Calculated properties

- cubic antimony in Im-3m, no. 229: SevenNet-0 (machine-learned potential) volume 27.1 Å³ per atom [experiment: Sb (R-3m): volume = 29.99 Å³/atom (78 K, diffraction)]
- CdI2-type platinum diselenide, ε_biax = -0.75% in the (0001) plane: LDA volume 19.1 Å³ per atom [experiment: unstrained PtSe2 (P-3m1): volume = 20.18 Å³/atom (diffraction)]